DFT results

GLLB-SC gives wurtzite CdSe (P63mc) (at 2 GPa) a hole mass (harmonic mean over directions) of 0.265 m_e. When CdSe (P63mc) at ambient pressure is measured, the hole mass is 0.6 m_e (density-of-states).

DFT (LDA) gives LaIn3 (#221) (remark: doubtful) a mean Fermi velocity of 6.126 10⁵ m/s.

GFN1-xTB (tight binding) predicts that ordered Ga0.5Al0.5P (#156) (-2% uniaxial strain along [0001]) has a volume of 21.7 Å³/atom.

DFT-PBEsol gives PtCu2Al (#225) (remark: doubtful: the cell is unstable against strain in DFT) an elastic constant C11 of 167.7 GPa, an elastic constant C12 of 192.6 GPa and an elastic constant C44 of 95.03 GPa.

DFT (LDA) gives NbWMoNi (F-43m) a theoretical band gap of 0.00 eV.

DFT-PBEsol gives TiNb2 (P-3m1) (on the lattice of TiW2) an elastic constant C13 of 178.8 GPa, an elastic constant C33 of 300.9 GPa, an elastic constant C44 of 54.84 GPa, a Drude plasma energy (mean over directions) of 5.502 eV, a Drude plasma energy (in the basal plane) of 5.023 eV and a Drude plasma energy (along c) of 6.354 eV.

DFT-PBEsol predicts that L10 NiZn has a resistivity times mean free path, ρλ (in the basal plane) of 13.09 10⁻¹⁶ Ω m² and a resistivity times mean free path, ρλ (along c) of 6.346 10⁻¹⁶ Ω m².

PET-OMat-S (machine-learned potential) predicts that VNb2C (#194) (remark: not the ground state) has a formation energy of -0.16 eV/atom.

DFT-PBEsol gives alpha-GeTe (R3m) (+1.5% biaxial strain in the (0001) plane) an elastic constant C33 of 55.10 GPa, an elastic constant C44 of 25.47 GPa, an energy relative to the unstrained cell of 3.589 meV/atom, a mean in-plane stress, positive in tension of 1.450 GPa, a Poisson's ratio (Hill average) of 0.236 and a longitudinal speed of sound in a polycrystal of 3.498 km/s. In experiments on unstrained GeTe (R3m), the Poisson's ratio is 0.27 (resonant ultrasound spectroscopy at room temperature). In experiments on unstrained GeTe (rhombohedral, R3m), the longitudinal speed of sound is 3.384 km/s (ceramic, 300 K, ultrasonic flaw detector).

DFT-PBEsol gives NaCl-type RbBr (at 4.5 GPa) a bulk modulus of 35 GPa. Experimentally, RbBr (rocksalt, Fm-3m) at ambient pressure has a bulk modulus of 13 GPa (293 K).

DFT-PBEsol gives AlB2-type MgB2 a density of states within about 0.2 eV of the Fermi level of 0.232 states/eV per atom, a mean Fermi velocity of 8.490 10⁵ m/s, a Drude plasma energy (mean over directions) of 7.125 eV, a Drude plasma energy (in the basal plane) of 7.272 eV, a Drude plasma energy (along c) of 6.824 eV and a resistivity times mean free path, ρλ (mean over directions) of 8.939 10⁻¹⁶ Ω m². As measured, it has a plasma energy of 6.3 eV (roughly, along c, from the spectral weight below 1.7 eV, at room temperature, by ellipsometry and reflectivity, on a single crystal) and a plasma energy of 6.3 eV (in the basal plane, 295 K, ellipsometry and reflectivity).

PET-OMat-S (machine-learned potential) gives B6P (#166) (+2.4% biaxial strain in the (0001) plane) an energy relative to the unstrained cell of 15.80 meV/atom and a mean in-plane stress, positive in tension of 11.52 GPa.

HSE03 gives BeWO4 (#216) a theoretical smallest direct gap of 6.075 eV.

DFT-PBEsol gives Si (at 4.5 GPa) a theoretical smallest direct gap of 2.533 eV. As measured, Si (Fd-3m) at ambient pressure has a smallest direct gap of 3.45 eV (low temperature).

DFT (LDA) gives TaAg3 (#221) a density of states within about 0.2 eV of the Fermi level of 1.827 states/eV per atom and a mean Fermi velocity of 2.157 10⁵ m/s.

DFT-PBEsol gives CaF2-type CoSi2 (+2% uniaxial strain along [110], other dimensions held) a density of states within about 0.2 eV of the Fermi level of 0.350 states/eV per atom, a mean Fermi velocity of 7.317 10⁵ m/s, a Drude plasma energy (mean over directions) of 6.355 eV, a resistivity times mean free path, ρλ (mean over directions) of 9.363 10⁻¹⁶ Ω m², an energy relative to the unstrained cell of 4.884 meV/atom and a uniaxial stress, positive in tension of 6.111 GPa. Measurements on unstrained CoSi2 (Fm-3m) find a plasma energy of 5.8 eV (optical).

DFT-r2SCAN gives Mg2Si (Fm-3m) (+2.4% uniaxial strain along [111]) a theoretical band gap of 0.37 eV. In experiments on unstrained Mg2Si (antifluorite, Fm-3m), the band gap is 0.77 eV (0 K, indirect).

DFT-PBEsol predicts that gamma''-NbNi3 (#139) has a density of states within about 0.2 eV of the Fermi level of 0.412 states/eV per atom, a mean Fermi velocity of 4.076 10⁵ m/s, a shear modulus (Hill average) of 100.0 GPa, a Young's modulus (Hill average) of 262.6 GPa, an elastic constant C11 of 323.0 GPa and an elastic constant C12 of 201.4 GPa.

DFT-r2SCAN predicts that alpha-Sn (Fd-3m) (-2% biaxial strain in the (001) plane) has a volume of 34.6 Å³/atom. In the lab, unstrained Sn (Fd-3m) shows a volume of 34.19 Å³/atom (diffraction).

PET-OMAD-S (machine-learned potential) predicts that SiC (#156) (+2% uniaxial strain along [1-100]) has a volume of 10.9 Å³/atom. Experiment gives unstrained SiC (24-layer polytype, R3m) a volume of 10.37 Å³/atom (diffraction).

PET-OMAD-S+D3(BJ) (machine-learned potential) gives antifluorite Li2Te (+2.4% uniaxial strain along [111]) an energy relative to the unstrained cell of 1.919 meV/atom and a uniaxial stress, positive in tension of 1.211 GPa.

PBEsol on HSE06 bands+SOC gives AlN an electron mobility at 300 K (mean over directions) of 803.0 cm²/(V s), an electron mobility at 300 K (in the basal plane) of 926.2 cm²/(V s), an electron mobility at 300 K (along c) of 556.7 cm²/(V s), an electron mobility at 300 K (in the strained plane, on average) of 926.2 cm²/(V s), an electron mobility at 300 K (normal to the strained plane) of 556.7 cm²/(V s) and a hole mobility at 300 K (mean over directions) of 69.15 cm²/(V s). In experiments on AlN (P63mc), the electron mobility is 426 cm²/(V s) and the hole mobility is 14 cm²/(V s) (wurtzite, highest value).

vdW-DF-C09 predicts that A15 Zr3Au (Pm-3n) has a theoretical band gap of 0.00 eV. In experiments on it, the band gap is 0 eV (a metal, no gap).

DFT-PBEsol gives NaCl-type SnAs (at 1.5 GPa) (remark: doubtful) an electron-phonon coupling constant λ of 0.428. Experiment gives SnAs (Fm-3m) at ambient pressure an electron–phonon coupling constant of 0.62 (by McMillan's formula, from transport and heat capacity measurements).